Compound & Symmetry & Theory & Formation energy per atom [eV atom⁻¹] & lab value \\
\hline
CsHg2GaS4 & I-42m & r2SCAN+rVV10 & -0.64 & - \\
Y$_2$In$_3$Pb$_3$ & Pmmm & r2SCAN & -0.44 & - \\
CsTaF$_6$ & P3m1 & PBE0 & -3.43 & - \\
Ti$_4$NiSb$_4$ & C2/m & r2SCAN & -0.53 & - \\
Gd$_2$Cu$_2$In & P4/mbm & r2SCAN & -0.39 & - \\
Sr2PdWO6 & P21/c & r2SCAN & -2.40 & - \\
alpha-LiAlO2 & R-3m & HSE06 & -2.84 & LiAlO2 (P41212): formation enthalpy -1190 kJ/mol (298 K, Kubaschewski's thermochemical tables) \\
UTiO$_4$ & C2/c & r2SCAN & -3.48 & - \\
Sc$_2$Co$_4$NiZn$_3$ & R-3m & r2SCAN & -0.13 & - \\
LiNi$_2$AlO$_6$ & C2/m & r2SCAN+rVV10 & -1.74 & - \\
LuRe$_2$OsSi$_2$ & Amm2 & PBEsol & -0.53 & - \\
Fe$_2$O$_3$ & P-1 & r2SCAN+U & -1.64 & Fe2O3 (R-3c): formation enthalpy -822.16 kJ/mol (298 K) \\
ZnV2O6 & I4/mmm & PBE & -2.18 & - \\
MnNiRuGa & F-43m & r2SCAN+rVV10 & -0.35 & - \\
NO$_3$I & P2$_1$ & r2SCAN+D4 & -0.13 & - \\
U$_2$Ir$_5$PdB$_2$ & P4/mmm & r2SCAN+rVV10 & -0.46 & - \\